When the (210) surface of monoclinic Al2Cu7MnSi2 (P2/c, #13) is calculated with DFT (r2SCAN), the surface energy σ is 1.24 J/m2.

When KClO3 (I-43m) is calculated with DD-RSH-CAM, the calculated E_g is 9.73 eV. When KClO3 (P21/m) is measured, the band gap is 8.0 eV (reflection and photoemission yield spectra).